According to DFT-PBEsol, cubic chromium nitride (remark: not the ground state) has a c12 of 105.8 GPa, a c44 of 68.91 GPa, a largest local spin magnetic moment μ_spin of 1.737 Bohr magnetons, a Poisson's ratio (Voigt–Reuss–Hill average) of 0.303, a longitudinal acoustic velocity (polycrystalline average) of 7.363 km s⁻¹ and a transverse elastic wave velocity in the polycrystal of 3.917 km s⁻¹. When it is measured, the ordered moment is 2.4 μB (for Cr, in the orthorhombic phase below the Néel point, by neutron diffraction). When CrN (Fm-3m) is measured, the Poisson's ratio is 0.22 (film).
According to vdW-DF, AlAuSc2Ge2 (No. 25) has a N(E) within ~0.2 eV of EF of 0.510 states/eV per atom.